Computed values

Q: What does GGA-PBEsol give for FGe2N (Aem2, orthorhombic) (under 4.5 GPa)?
A: The computed minimum direct band gap is 0.374 eV.

Q: What does HSE06+D3(BJ)-ATM give for luzonite-type In0.25Ga0.75As?
A: The computed minimum direct band gap is 0.981 eV.
In the lab, In0.25Ga0.75As (alloy, F-43m) shows a band gap of 1.18 eV (film, strained on GaAs, optical measurement).

Q: What does GW (G₀W₀@PBE) give for wurtzite AlSb?
A: The computed minimum direct band gap is 1.536 eV.
In experiments on AlSb (zincblende, F-43m), the smallest direct gap is 2.22 eV (298 K, electroreflectance).

Q: What does r²SCAN give for an isolated sheet of SSeSn?
A: The computed minimum direct band gap is 1.752 eV.

Q: What does HSE06@PBE give for MgO3Zn2 (P3m1, trigonal) (under 2 GPa)?
A: The computed minimum direct band gap is 2.996 eV.
As measured, MgO3Zn2 (alloy, P63mc) has a band gap of 3.99 eV (film, optical transmission).

Task: estimate the HSE result for Ti2CO2 (I-4m2) (+3% uniaxial strain along [100], other dimensions held).
Answer: computed minimum direct band gap 1.861 eV

Task: estimate the PBE0 result for GeO6Si2 (C222, orthorhombic) (with the lattice vectors of SnSi2O6).
Answer: computed minimum direct band gap 6.489 eV

Task: estimate the GGA-PBEsol result for Br4Cs6O (R-3c, rhombohedral) ((0001) biaxial strain, ε∥ = +1.6%, ε⊥ = 0).
Answer: computed minimum direct band gap 1.848 eV